Q: What does rigid-ion Morse (force field) give for antifluorite lithium oxide (+3.6% biaxial strain in the (001) plane)?
A: The average volume per atom is 8.5 Å³/atom.
Measurements on unstrained Li2O (Fm-3m) find a volume of 8.19 Å³/atom (diffraction).

Task: estimate the r2SCAN meta-GGA result for spinel CoFe2O4 in Fd-3m.
Answer: total magnetic moment per atom 0.96 Bohr magnetons per atom
When CoFe2O4 (Fd-3m) is measured, the saturation moment per atom is 0.529 μB (inverse spinel, extrapolated to 0 K).

Q: What does LDA (VWN) give for half-Heusler niobium iron antimonide?
A: The directional harmonic mean hole mass ⟨1/mh*⟩⁻¹ is 0.941 m_e.

Task: estimate the DFT-LDA result for L11 NiCu in R-3m.
Answer: DOS(EF) 0.774 states/eV per atom and Fermi-surface average of vF 3.905 10⁵ m/s

Task: estimate the TPSS result for GeSi₂O₆ in C222, No. 21.
Answer: calculated direct band gap 5.066 eV

Q: What does LAK give for NbWMo2Se8 in P3m1 (remark: doubtful: it includes the strain energy of another functional's geometry)?
A: The formation enthalpy is -0.62 eV per atom.

Q: What does SevenNet-0 (machine-learned potential) give for the magnesium cadmium zinc oxide Mg₂Cd₃Zn₃O₈ in P3m1, No. 156?
A: The lowest zone-centre optic mode frequency (negative when imaginary) is 28.57 1/cm.

Task: estimate the PET-OMat-S (machine-learned potential) result for the strontium zirconium tin oxide Sr₂ZrSnO₆ in P4/mmm, No. 123 (at 3 GPa).
Answer: average volume per atom 14.0 Å³/atom

Q: What does GFN1-xTB (tight binding) give for the tin silicide SnSi₇ in P3m1, No. 156 (+2% biaxial strain in the (0001) plane)?
A: The average volume per atom is 23.8 Å³/atom.

Q: What does GGA-PBE give for intermetallic W₃Ru in Pm3̄n, No. 223?
A: The average volume per atom is 15.5 Å³/atom.

Q: What does MACE-MPA-0 (machine-learned potential) give for In₂PAs in Ima2, No. 46?
A: The average volume per atom is 28.1 Å³/atom.

Task: estimate the GGA-PBE result for Sr2Ta2Ir4Ga in C2/m.
Answer: average volume per atom 22.2 Å³/atom